Calculated properties

CsCl-type LiPb, uniaxial [110] strain of -3.6%
functional: r2SCAN
density of electronic states g(E) within roughly 0.2 eV on either side of the Fermi level: 0.326 states/eV per atom
mean Fermi speed: 14.44 10⁵ m/s
energy difference ΔE with respect to the unstrained lattice: 2.063 meV atom⁻¹
σ (uniaxial, tension positive): -1.736 GPa

Li2AgAl [F-43m]
functional: LDA
density of electronic states g(E) within roughly 0.2 eV on either side of the Fermi level: 0.323 states/eV per atom
mean Fermi speed: 9.901 10⁵ m/s

Be₂YN₂Cl [P6̄m2, no. 187], (0001) biaxial strain, ε = -0.8%
functional: PBEsol
electron effective mass: 0.98 m_e

AlB₃N₂P₂ [Cm, no. 8]
functional: rev-vdW-DF2
electron effective mass: 0.46 m_e

PbCdF₄ [P4/mmm, no. 123], uniaxial [110] strain of -1.5%
functional: GLLB-SC
calculated energy band gap: 5.25 eV

spinel ZnCr₂S₄, (001) biaxial strain, ε = -2.4%
functional: CHGNet 0.3.0 (machine-learned potential)
volume: 17.6 Å3/atom
measured: unstrained ZnCr2S4 (Fd-3m): volume 17.78 Å³/atom (diffraction)

stannite Cu₂CdGeSe₄ [I4̄2m, no. 121], (001) biaxial strain, ε = -2.4%
functional: PBEsol+U
energy difference ΔE with respect to the unstrained lattice: 6.044 meV atom⁻¹
average in-plane stress (tensile positive): -1.790 GPa

Mg₂HgZnO₄ [P4mm, no. 99]
functional: PBE
volume: 11.8 Å3/atom